Computed values

HSE06@PBE predicts that an isolated sheet of 4H-tin disulfide (1-layer-thick film) has a computed band gap of 2.36 eV. As measured, bulk SnS2 (4-layer polytype, P63mc) has a band gap of 2.22 eV (optical absorption).
PBE predicts that MoTi (Cmmm, orthorhombic) has an energy of formation of -0.08 eV/atom.
HSE06+D3(BJ) predicts that chalcopyrite As2BeSn (I-42d, tetragonal) has a computed band gap of 1.35 eV.
PBEsol gives Al4P2NAs (Pm) a volume of 18.0 Å³/atom.
PBE gives the (1 0 0) surface plane of rutile iridium oxide (d_slab = 9.1 Å) a mean distance to the nearest neighbour of 1.960 Å, a distance between the film's outermost nuclei of 8.770 Å and a shortest distance between two atoms of 1.949 Å.
PET-OMat-S (machine-learned potential) predicts that the (1 0 0) surface plane of Al2As2GaP (Imm2, orthorhombic) (d_slab = 7.9 Å) has a surface energy of 0.70 J/m2.
LDA predicts that the (0001) surface of hcp Li (P63/mmc) (20.0 Å film) (remark: doubtful: it includes the strain energy of another functional's geometry) has a surface energy of 0.52 J/m2.
PET-OMat-S (machine-learned potential) predicts that CoTe (cobalt(II) telluride) (P6_3/mmc, hexagonal) has a volume of 17.5 Å³/atom.